Calculated properties

| compound | space group | system | theory | remark | result | measured |
|---|---|---|---|---|---|---|
| Sr2RuNbO6 | #87 | neutral V_O defect (6-fold site), 30-atom cell, μ_i = μ_i(pure element) | PBE | - | defect formation enthalpy ΔH_f 4.67 eV | - |
| Zr2WMoAl12 | #47 | - | MACE-MPA-0 (machine-learned potential) | - | formation energy from the elements -0.35 eV per atom | - |
| BaCl2 (barium chloride) | - | (110) film, approximately 10 Å thick, with Ca on the outermost Ba sites | PBE | - | avg. NN distance r_NN 2.877 Å; z_max − z_min of the atomic positions 7.541 Å; shortest interatomic distance between a substituted site and the remainder of the film 2.710 Å | - |
| SiC (silicon carbide) | #40 | - | PBEsol | - | volume 11.1 A^3/atom | SiC (27-layer polytype, R3m): volume = 10.34 Å³/atom (diffraction) |
| NiAs (nickel arsenide) | - | (11-20) film, approximately 7 Å thick, with Mn on the outermost Ni sites | PBEsol | - | workfunction 4.28 eV | - |
| Ti2Al2CN | #44 | (010) surface plane, 4.2 Å thick layer | PBEsol | - | workfunction 3.75 eV | - |
| ordered Hf0.5Zr0.5N | #123 | (110) surface plane, 11.4 Å thick layer | PBE | - | avg. NN distance r_NN 2.238 Å; film thickness measured between the outermost atomic centers 9.342 Å; minimum interatomic distance 2.162 Å | - |
| Al2PAs | R3m | - | r²SCAN | - | direction-averaged hole mass m_h (harmonic mean) 0.307 m_e | - |
| ZnInAlO4 | #74 | Ni_In defect, substitution level 1/4 | PBEsol | doubtful: the cell isn't fully relaxed | total spin magnetic moment of the cell 1 μB; maximum spin magnetic moment on a single atom 0.722 μB | - |
| ilmenite-type zinc metagermanate | #148 | neutral Zn_Ge defect, 40 atoms per supercell | PBE0@PBE | - | calculated largest gap near E_F 3.353 eV; calculated E_LUMO − E_HOMO 1.411 eV; total spin magnetic moment of the cell 2 μB; maximum spin magnetic moment on a single atom 0.180 μB | - |
| Pt3Zn3Ge2 | Pm | In substituting for Zn (next to 5 Pt and 1 Zn), 1 in 12 | PBEsol | - | substitution energy 0.02 eV | - |
| HfZrNb2O8 | #121 | - | MACE-MPA-0 (machine-learned potential) | - | volume 11.2 A^3/atom | - |
| BN (boron nitride) | #216 | (110) surface plane, 9.0 Å thick layer | PBE0@PBE | - | calculated E_gap 4.47 eV | bulk BN (cubic, F-43m): band gap = 6.4 eV |
| NiAg | #166 | (10-10) surface plane, 3.9 Å thick layer | EAM (force field) | - | specific surface energy 1.25 J/m² | - |
| TiGeSi | P21/c | (010) surface, 9.8 Å film | PET-MAD-S 1.6 (machine-learned potential) | - | specific surface energy 1.78 J/m² | - |
| CaF2-type platinum dialuminide | - | Ge_Al defect, substitution level 1/16 | r²SCAN | doubtful: it includes the strain energy of another functional's geometry | substitution energy 0.82 eV | - |
| AuGa2 | - | (111) film, about 7 Å thick | PBE | - | electronic density of states near the Fermi level (within about 0.2 eV) 0.411 states/eV per atom | - |
| HfWN2 | #187 | - | PBE | - | length of lattice vector a 2.965 Å; c-axis length 5.753 Å | - |
| PbSiGe2 | P3m1 | neutral Pb-on-Ge antisite (next to 3 Ge and 1 Si), 36-atom cell | PBEsol | - | electronic density of states near the Fermi level (within about 0.4 eV) 0.166 states/eV per atom | - |
| AgCuO | #95 | (100) surface plane, 4.4 Å thick layer | HSEsol | - | electron affinity (EA) 4.87 eV | - |
| Sr2CuWO6 (strontium copper tungstate) | #87 | - | TPSS | doubtful | electronic density of states near the Fermi level (within about 0.4 eV) 0.087 states/eV per atom; near-E_F spin polarization -61.50 % | - |
| hP12-tungsten diboride | - | neutral B_i defect, 48 atoms per supercell | PBEsol | - | electronic density of states near the Fermi level (within about 0.4 eV) 0.274 states/eV per atom | - |
| In3Al3As2Sb4 | #156 | neutral As_Sb defect (site 2 of 4), 48-atom cell, μ_i = μ_i(pure element) | LAK | doubtful: it includes the strain energy of another functional's geometry | defect formation enthalpy ΔH_f -0.62 eV | - |
| I-Cu2WS4 | I-42m | sheet, 2 layers | r2SCAN+D3(BJ) | - | cleavage energy E_cl 0.38 J/m² | - |
| NbWTe4 | - | sheet | r²SCAN | - | calculated E_gap 0.00 eV | - |
| HfTi2N3 | I4/mmm | (110) surface, 6.5 Å film | PBE | - | electronic density of states near the Fermi level (within about 0.2 eV) 0.371 states/eV per atom | - |
| Ga3AsSb2 | #119 | (100) surface plane, 6.3 Å thick layer | LDA | - | specific surface energy 0.71 J/m² | - |
| L10 CoPt | - | (110) surface plane, 5.6 Å thick layer | CHGNet 0.3.0 (machine-learned potential) | - | specific surface energy 1.38 J/m² | - |
| InFe3O6 | #146 | neutral Fe_In defect, 40 atoms per supercell | PBEsol | - | electronic density of states near the Fermi level (within about 0.4 eV) 0.703 states/eV per atom; near-E_F spin polarization -64.43 %; total spin magnetic moment of the cell 33 μB; maximum spin magnetic moment on a single atom 3.496 μB | - |
| ScGaO3 | #161 | - | LDA | doubtful: it includes the strain energy of another functional's geometry | formation energy from the elements -3.01 eV per atom | - |
| Mg3Zn5Te8 | Pmm2 | neutral Te vacancy (site 5 of 5), 32-atom cell | HSE06@PBE | - | calculated largest gap near E_F 1.881 eV; calculated E_LUMO − E_HOMO 1.881 eV | - |
| FePtPdNi | Pmmm | Al substituting for Pt, 25% Al | vdW-DF | - | electronic density of states near the Fermi level (within about 0.4 eV) 0.913 states/eV per atom; near-E_F spin polarization -61.33 %; total spin magnetic moment of the cell 16.31 μB; maximum spin magnetic moment on a single atom 3.031 μB | - |